Computed values

| Compound | Symmetry | System | lab value | Method | Remark | Result |
|---|---|---|---|---|---|---|
| ZrAgAl2 | P4/mmm | - | - | PET-MAD-S 1.6 (machine-learned potential) | - | incompressibility 98 GPa |
| Sr2AlNbO6 | Fm-3m | under biaxial strain of -0.5% in the (110) plane | - | r²SCAN | without LO-TO splitting | highest-frequency Γ mode without LO–TO splitting 857 cm⁻¹ |
| Ag2LaCu | F-43m | - | - | LAK | - | near-Fermi-level density of states (DOS, window half-width ≈ 0.2 eV) 0.640 states/eV per atom; avg. Fermi velocity vF 4.410 10⁵ m/s |
| Pb3SnS4 | R-3m | at 2 GPa | - | GGA-PBEsol | without LO-TO splitting | highest-frequency Γ mode without LO–TO splitting 242 cm⁻¹ |
| ZnAl2O4 spinel | Fd-3m | under biaxial strain of -3% in the (110) plane | unstrained ZnAl2O4 (Fd-3m): highest zone-centre phonon = 758 cm⁻¹ (single crystal, Raman) | GGA-PBEsol | without LO-TO splitting | highest-frequency Γ mode without LO–TO splitting 789 cm⁻¹ |
| L12 Ni3Pd | Pm-3m | - | - | LAK | - | near-Fermi-level density of states (DOS, window half-width ≈ 0.2 eV) 1.176 states/eV per atom; avg. Fermi velocity vF 2.825 10⁵ m/s; spin polarisation near the Fermi level -75.17 %; largest on-site spin moment 0.989 Bohr magnetons |
| GaAl4NAs4 | Imm2 | P = 6 GPa | - | PET-OMAD-S (machine-learned potential) | - | volume per atom 18.7 Å³/atom |
| ZnCd3Se2Te2 | Cmm2 | - | - | PET-OMat-S (machine-learned potential) | - | polycrystalline shear modulus in the Voigt-Reuss-Hill approximation 16.22 GPa; aggregate Young's modulus Y (VRH) 42.93 GPa; Poisson's ratio (Voigt–Reuss–Hill average) 0.324; longitudinal wave speed cL in a polycrystal 3.392 km/s; transverse sound velocity vt of the polycrystalline aggregate 1.732 km/s; Debye temperature (elastic) 183.3 K |
| Ca2MgSe3 | Cc | - | - | rMS-RPBEl | doubtful | direction-averaged hole mass mh (harmonic mean) 5.793 m_e |
| CuAlSeS | Cc | - | - | HSE | - | volume per atom 20.2 Å³/atom |
| Hf4ZnSnN2 | P-6m2 | - | - | GGA-PBEsol | - | ΔHf -1.10 eV/atom |
| Y2Zr4Pt5Rh | I4/mmm | - | - | GGA-PBEsol | - | volume per atom 19.0 Å³/atom |
| Sn2Sb2Te2Se3 | Cm | - | - | r²SCAN | doubtful: the cell and its end members may not have kept one structure | excess enthalpy over a mechanical mixture of Cm Sn2Sb2Se5 and Cm Sn2Sb2Te5 22.46 meV per atom |
| BeZnS2 | I-42d | - | - | r²SCAN | - | density 3.423 g/cm3; average nearest-neighbor distance 2.172 angstrom; lattice constant a 5.152 angstrom; unit cell dimension c 10.13 angstrom; average nearest-neighbor distance at the 4-coordinate Be site 2.121 angstrom |
| Ca2Y6Ga3Si | I4mm | - | - | HSE | - | calculated band gap Eg 0.00 eV |
| Nb6WZn | I4/mmm | - | - | r²SCAN | - | near-Fermi-level density of states (DOS, window half-width ≈ 0.2 eV) 1.048 states/eV per atom |
| CaYAgIn | F-43m | - | - | GGA-PBEsol | - | incompressibility 56 GPa |
| Na2PdH6 | Fm-3m | - | - | GGA-PBEsol | - | average electron effective mass 0.41 m_e |
| YTaAl | P4/nmm | - | - | HSE | - | calculated band gap Eg 0.00 eV |
| Fr2K3Cl5 | C2/m | - | - | GGA-PBEsol | - | calculated smallest valence-to-conduction band gap at the same k-point 4.483 eV |
| CdHgZn2S4 | R3m | - | - | LDA | - | volume per atom 21.5 Å³/atom |
| Al2BAs3 | P3m1 | +1% uniaxial strain along [0001] | - | r²SCAN | - | mean strain normal to the load axis -0.214 % |
| NbIrCuAl | F-43m | - | - | r²SCAN | - | density 10.67 g/cm3; average nearest-neighbor distance 2.668 angstrom; lattice constant a 6.161 angstrom; average nearest-neighbor distance at the 8-coordinate Ir site 2.668 angstrom |
| TaRhCoCu | F-43m | - | - | HSE | - | volume per atom 13.2 Å³/atom |